{"formula": "As2 Ca1 O6", "sg": "P-31m", "xc": "r2SCAN+rVV10", "lattice thermal conductivity along the most conductive direction at room temperature (BTE, r2SCAN) [W/m·K]": 23.15}
{"formula": "thortveitite-type scandium disilicate", "case": "temperature: 300", "measured": "thermal conductivity 9.3 W/(m K) (polycrystal, 295 K, steady-state thermoreflectance)", "xc": "r2SCAN", "lattice thermal conductivity along the most conductive direction at room temperature (BTE, r2SCAN) [W/m·K]": 11.10, "mean κ_lat at room temperature with no phonon–isotope scattering (r2SCAN phonon BTE) [W/m·K]": 10.07, "Γ_4ph/Γ_total of heat-carrying phonons at room temperature (r2SCAN, BTE) [%]": 14.3, "Λ_50 at room temperature (phonon BTE, r2SCAN) [nm]": 40.9, "aa component of the lattice thermal conductivity tensor at room temperature (BTE with r2SCAN force constants) [W/m·K]": 10.02, "lattice contribution to the thermal conductivity along b at room temperature (Boltzmann transport, r2SCAN meta-GGA) [W/m·K]": 9.32}
{"formula": "In1 Nb3 O9", "sg": "P21", "xc": "r2SCAN", "lattice thermal conductivity along the most conductive direction at room temperature (BTE, r2SCAN) [W/m·K]": 2.10}
{"formula": "Bi1 O6 Sc1 Te1", "sg": "P-31c", "xc": "r2SCAN+rVV10", "lattice thermal conductivity along the most conductive direction at room temperature (BTE, r2SCAN) [W/m·K]": 4.35}
{"formula": "Cl2 I2 Ta1", "sg": "Immm", "xc": "r2SCAN+rVV10", "lattice thermal conductivity along the most conductive direction at room temperature (BTE, r2SCAN) [W/m·K]": 5.39}
{"formula": "ZrSnO4", "sg": "Cmmm", "xc": "r2SCAN", "lattice thermal conductivity along the most conductive direction at room temperature (BTE, r2SCAN) [W/m·K]": 39.23}
{"formula": "Ga3 Os1", "sg": "P42/mnm", "xc": "r2SCAN", "lattice thermal conductivity along the most conductive direction at room temperature (BTE, r2SCAN) [W/m·K]": 6.97, "r2SCAN isotope effect P = (κ_pure − κ_nat)/κ_nat on the lattice thermal conductivity at room temperature [%]": 1.5}
{"formula": "Cu2ZnSiSe2S2", "sg": "C2", "case": "temperature: 300", "xc": "r2SCAN", "lattice thermal conductivity along the most conductive direction at room temperature (BTE, r2SCAN) [W/m·K]": 5.27, "mean κ_lat at room temperature with no phonon–isotope scattering (r2SCAN phonon BTE) [W/m·K]": 4.98, "Γ_4ph/Γ_total of heat-carrying phonons at room temperature (r2SCAN, BTE) [%]": 11.8, "Λ_50 at room temperature (phonon BTE, r2SCAN) [nm]": 130.4, "aa component of the lattice thermal conductivity tensor at room temperature (BTE with r2SCAN force constants) [W/m·K]": 4.71, "lattice contribution to the thermal conductivity along b at room temperature (Boltzmann transport, r2SCAN meta-GGA) [W/m·K]": 4.77}